Calculated properties

SmCuP2 (space group I4/mmm) / r²SCAN / volume: 18 Å³/atom; vs observed: volume = 17.90 Å³/atom (diffraction)
CsInSe2 (space group I4/mcm) / r2SCAN+rVV10 / volume: 33 Å³/atom
BaLaNiRuO6 (space group Cm) / r2SCAN+U / volume: 13 Å³/atom
Ca5Pt2Sn (space group I4/mcm) / PBE / volume: 28 Å³/atom